First-principles data

When the (11-20) surface of PtPb [P63/mmc] (8.6 Å film) is calculated with PBE, the electronic DOS in a window of about ±0.4 eV centered on the Fermi energy is 0.480 states/eV per atom.
When the (110) facet of chalcopyrite CuGaSe2 (slab thickness = 5.9 Å) is calculated with PBEsol, the IP is 5.32 eV.
When a sheet of Ge2SSe [P21/m] (3 layers) is calculated with LAK, the IP is 4.78 eV. Experiment gives Ge2SSe (alloy, Pnma) an ionisation energy of 5.6 eV (XPS).
When the (001) facet of orthorhombic AgAs2 [Pnnm, no. 58] (slab thickness = 11.3 Å) is calculated with PBE, the E_vac − E_F is 4.18 eV.
When B substituting for Si (next to 1 Ge and 3 Sn) in Sn3Ge9Si4 [P3m1] (25% B) is calculated with PBEsol, the unit cell dimension a is 3.990 Å, the lattice parameter c is 26.64 Å, the average bond length at the dopant site (4 nearest neighbors) is 2.297 Å and the change in average atomic volume is -5.058 %.
We ran PBE on the (010) surface of PtNiGeSi [P21/m] (5.4 Å film) and found that its electronic DOS in a window of about ±0.2 eV centered on the Fermi energy is 0.578 states/eV per atom.
When a slab model of the (111) surface of Ni3Fe (approximately 10 Å thick, with Pt on the outermost Ni sites) is calculated with PBE, the max. atomic spin moment m_s is 2.976 Bohr magnetons.
We ran SCAN on the (001) surface of rock-salt YN [Fm-3m] (17.2 Å film) and found that its IP is 3.37 eV.
When CrReO4 [P-43m] is calculated with r2SCAN+rVV10, the max. atomic spin moment m_s is 3.231 Bohr magnetons. In experiments on CrReO4 (C2/m), the ordered moment is 1.91 μB (for Cr, 2 K, neutron powder diffraction).
We ran LDA+U on alpha-MnSO4 and found that its calculated E_gap is 3.59 eV.
When a neutral C vacancy in Hf2CO [R-3m] (28-atom cell, from the pure elements) is calculated with MACE-MPA-0 (machine-learned potential), the defect formation energy is 2.53 eV.
We ran WC on a 2D sheet of ZnCoBr4 (remark: doubtful: it includes the strain energy of another functional's geometry) and found that its E_mix (reference: CoBr2 and ZnBr2 sheets of the same type) is 10.91 meV/atom.